Calculated properties

ordered Sn0.5Ge0.5S, sheet
functional: PW91
ionization energy: 5.0 eV

monoclinic ordered Hf0.5Zr0.5S2 (No. 12), sheet, 1-layer
functional: PBEsol
ionization energy: 6.4 eV

scheelite-type calcium selenate, (001)-oriented surface, thickness t = 11.6 Å
functional: HSE06@PBE
ionization energy: 9.0 eV

rhombohedral gallium(II) sulfide (GaS) (No. 166), sheet, 1-layer
functional: PBE0+D3(BJ)-ATM
ionization energy: 7.2 eV
lab value: GaS (P63/mmc): ionisation energy 6.5 eV

zinc-blende InSb (F-43m), (110) surface, 9.4 Å film
functional: BLYP
ionization energy: 4.3 eV
lab value: ionisation energy 4.77 eV (single crystal, (110) face, photoelectric threshold)

zinc-blende ScN (F-43m), (110) surface, 10.3 Å film
functional: PBE
ionization energy: 3.6 eV

indium(III) phosphide (InP), (110) film, t ≈ 8 Å, outermost P atoms replaced with Sb
functional: PBE0@PBE
ionization energy: 4.9 eV

sinoite (disilicon dinitride oxide), (010)-oriented surface, thickness t = 8.3 Å
functional: PBE
ionization energy: 6.5 eV

trigonal ordered Sn0.5Si0.5C (No. 156), (11-20)-oriented surface, thickness t = 8.4 Å
functional: PBE
ionization energy: 4.8 eV

HgMg2SeTe2 (Imm2), (100) surface, 6.7 Å film
functional: PBE
ionization energy: 5.4 eV

hexagonal silicon carbide (SiC) (No. 187), sheet, 3L
functional: HSE06
ionization energy: 5.4 eV
lab value: SiC (phase not stated): ionisation energy 6.46 eV (p-type; sum of electron affinity and band gap)

BiSbO4 (Cmmm), (010) surface, 14.9 Å film
functional: PBE
ionization energy: 6.0 eV

monoclinic ordered Hf0.4Zr0.6S2 (No. 12), sheet, 1-layer
functional: r2SCAN
ionization energy: 6.8 eV

beta-sodium disulfide, (11-20)-oriented surface, thickness t = 11.3 Å
functional: LDA
ionization energy: 4.1 eV

orthorhombic Ca1 H4 Pb1 (No. 31), (100)-oriented surface, thickness t = 9.0 Å
functional: PBEsol
ionization energy: 3.2 eV

tetragonal niobium phosphide (NbP) (No. 109), (110)-oriented surface, thickness t = 8.3 Å
functional: PBE
ionization energy: 4.0 eV

GaAlNP (P3m1), (11-20) surface, 5.3 Å film
functional: LDA
ionization energy: 5.6 eV

monoclinic Cd1 Mg2 O3 (No. 12), (100)-oriented surface, thickness t = 13.2 Å
functional: revPBE
ionization energy: 4.4 eV

rhombohedral ordered In0.4Ga0.2Al0.4P (No. 160), (11-20)-oriented surface, thickness t = 8.0 Å
functional: r2SCAN
ionization energy: 5.7 eV

brucite MgH2O2, sheet, 3L
functional: optB86b-vdW
ionization energy: 4.6 eV

zinc-blende gallium(III) phosphide, (110)-oriented surface, thickness t = 5.8 Å
functional: PBE0@PBE
ionization energy: 6.2 eV
lab value: ionisation energy 6.01 eV ((110) face)

monoclinic S4 Sn1 Zr1 (No. 10), sheet, 2L
functional: PBE+D3(BJ)
ionization energy: 6.5 eV

rhombohedral ordered In0.5Ga0.25Al0.25N (No. 160), (11-20)-oriented surface, thickness t = 8.3 Å
functional: SCAN
ionization energy: 5.4 eV

rhombohedral Bi1 Sb1 Se1 Te2 (No. 160), sheet, 1-layer
functional: r²SCAN+D3(BJ)
remark: doubtful
ionization energy: 5.3 eV

MnP2SnSe5S, sheet
functional: LDA
ionization energy: 4.9 eV

orthorhombic ordered In0.4Ga0.6P0.4As0.6 (No. 44), (010)-oriented surface, thickness t = 8.1 Å
functional: PBEsol
ionization energy: 4.9 eV

low cristobalite (silicon dioxide), (001)-oriented surface, thickness t = 7.0 Å
functional: PBE+D3(BJ)
ionization energy: 8.1 eV
lab value: SiO2 (amorphous): ionisation energy 9.4 eV

trigonal C2 Hf1 Si1 (No. 156), (11-20)-oriented surface, thickness t = 6.7 Å
functional: HSE06@PBE
ionization energy: 4.1 eV

SrBi2O6 (P-31m), (11-20) surface, 11.1 Å film
functional: r2SCAN
ionization energy: 7.3 eV

orthorhombic Hf1 S4 Sn1 (No. 74), (110)-oriented surface, thickness t = 5.1 Å
functional: HSE06@PBE
ionization energy: 6.6 eV

Ga2AlAsSb2, (010) film, about 9 Å thick ({100} on the underlying tetragonal axes), with P for the outermost As
functional: PBE
ionization energy: 4.7 eV

BaLiTeF (P4/nmm), (100) surface, 4.5 Å film
functional: rSCAN
ionization energy: 5.1 eV